First-principles data

Ba2RuTlO6 [Fm-3m], on the lattice of Ba2RuAlO6 by rSCAN -> largest on-site spin moment 1.974 μB
ScSbO4 [Cmmm] by PBEsol (remark: without LO-TO splitting) -> highest-frequency Γ mode without LO–TO splitting 746 1/cm
ordered Co2Al2Si0.5Ge0.5 [C2/m] by N12 -> formation energy -0.6 eV/atom
Ti2Ge [I4/mmm] by r²SCAN -> ρ_calc 5.766 g/cc, mean nearest-neighbour distance 2.621 Å, lattice parameter along the a axis 3.676 Å, c lattice constant 14.35 Å, minimum nearest-neighbour distance for Ti 2.600 Å
FeTaTeSe2 [Pm] by rVV10 (remark: not the ground state) -> magnetic moment per atom 0.4 μB per atom
LaYBi2 [R-3m], -0.5% biaxial strain in the (10-10) plane by HSE06 -> theoretical bandgap 0.0 eV
Mg5Au [P4/mmm] by optB88-vdW -> formation energy -0.2 eV/atom
K3LuV2O8 [P-3m1] by PBEsol -> formation energy -2.6 eV/atom
InGaAl4P6 [P3m1], -3% biaxial strain in the (0001) plane by revPBE0 -> theoretical direct band gap 3.286 eV
ordered CuAlTe1.5S0.5 [C2] by PET-OMat-S (machine-learned potential) -> formation energy -0.4 eV/atom
Ti4N [Pm-3m] by LDA -> electronic DOS in a window of about ±0.2 eV centered on the Fermi energy 0.896 states/eV per atom
Sc2YAl3N6 [P3m1] by optB86b-vdW (remark: doubtful: it includes the strain energy of another functional's geometry) -> formation energy -1.6 eV/atom
BaAgPO4 [I-4] by MACE-MPA-0 (machine-learned potential) (remark: without LO-TO splitting) -> highest-frequency Γ mode without LO–TO splitting 931 1/cm
CaB2SiS6 [P1] by PBEsol -> formation energy -0.9 eV/atom
ordered Zr0.5Ti0.5Al3 [P4/mmm] by PBEsol (remark: without LO-TO splitting) -> highest-frequency Γ mode without LO–TO splitting 341 1/cm
Sc2Pd2ZnAu [Amm2] by PET-MAD-S 1.6 (machine-learned potential) -> Hill shear modulus 39.29 GPa, Hill-averaged Young's modulus 104.8 GPa, polycrystalline Poisson's ratio ν (Hill average) 0.334, aggregate compressional wave velocity VP 4.156 km s⁻¹, aggregate shear-wave velocity VS 2.074 km s⁻¹, θD from elastic constants 268.8 K
ZnTlAlSe3Te [P1], -1.5% biaxial strain in the (001) plane, other dimensions held by GW (G₀W₀@r²SCAN) -> theoretical bandgap 1.5 eV
ordered In0.5Ga0.5Se0.5Te0.5 [P3m1], -1% biaxial strain in the (0001) plane by optB88-vdW -> strain energy per atom 1.468 meV atom⁻¹, average of the two in-plane principal stresses (tension taken as positive) -0.752 GPa
Ba2LuVO6 [Fm-3m] by r²SCAN -> electron band mass 0.96 m_e
Ba2Bi3 [Immm], +2% biaxial strain in the (001) plane by LDA -> electronic DOS in a window of about ±0.2 eV centered on the Fermi energy 0.519 states/eV per atom
ordered Si0.5Ge0.125Sn0.375 [Pmm2], at 1 GPa by SCAN+rVV10 -> V/N 25 A^3/atom
ZrCu2Zn [Fm-3m] by r²SCAN -> V/N 15 A^3/atom; vs experimental value: volume 14.75 Å³/atom (diffraction)
YCuPdIn [F-43m], on the lattice of YPtPdIn by PBEsol -> minimum optical phonon frequency ω_min at the Γ point (imaginary modes negative) 71.31 1/cm, λ 0.973, electron mean free path at 300 K 2.794 nm
MgGaAlSeSTe2 [P1] by HISS -> theoretical bandgap 3.0 eV